Simulation summary

crystal, symmetry, method, result, lab value
CrTiF6, P-1, r2SCAN+U, pressure coefficient of the highest-frequency mode -2.2 cm-1/GPa; −d ln ω_max/d ln V -0.09; smallest Gruneisen parameter of phonon modes at 50 cm-1 and above -0.16; bulk modulus B 27 GPa, -
Sb2O(SO4)2, P41212, DFT (r2SCAN), pressure coefficient of the highest-frequency mode -30.7 cm-1/GPa; −d ln ω_max/d ln V -0.44; bulk modulus B 17 GPa, -
norsethite BaMgC2O6, R-3c, DFT (r2SCAN), pressure coefficient of the highest-frequency mode 8.4 cm-1/GPa; −d ln ω_max/d ln V 0.39; bulk modulus B 68 GPa, "bulk modulus = 66.2 GPa (single crystal, single-crystal X-ray diffraction in a diamond-anvil cell)"
monoclinic W3La2O12, C2/c, DFT (r2SCAN), pressure coefficient of the highest-frequency mode 1.3 cm-1/GPa; −d ln ω_max/d ln V 0.08; smallest Gruneisen parameter of phonon modes at 50 cm-1 and above -0.5; bulk modulus B 63 GPa, "bulk modulus = 63.4 GPa (powder, diamond-anvil-cell XRD to 6 GPa)"
orthorhombic GaRhY, Pnma, DFT (r2SCAN), pressure coefficient of the highest-frequency mode 3.1 cm-1/GPa; −d ln ω_max/d ln V 1.82; smallest Gruneisen parameter of phonon modes at 50 cm-1 and above 0.6; bulk modulus B 117 GPa, -
orthorhombic SnTe, Pnma, r2SCAN+rVV10, pressure coefficient of the highest-frequency mode -0.2 cm-1/GPa; −d ln ω_max/d ln V 0.00; smallest Gruneisen parameter of phonon modes at 50 cm-1 and above -1.8; bulk modulus B 24 GPa, "SnTe (cubic, Fm-3m): bulk modulus = 43.5 GPa (300 K)"
orthorhombic ordered TiGe1.5Si0.5, Pmma, DFT (r2SCAN), pressure coefficient of the highest-frequency mode 3.5 cm-1/GPa; −d ln ω_max/d ln V 1.36; smallest Gruneisen parameter of phonon modes at 50 cm-1 and above 1.15; bulk modulus B 117 GPa, -
chi-Co3W, -, DFT (r2SCAN), pressure coefficient of the highest-frequency mode 2.1 cm-1/GPa; −d ln ω_max/d ln V 1.80; smallest Gruneisen parameter of phonon modes at 50 cm-1 and above 1.1; bulk modulus B 250 GPa, -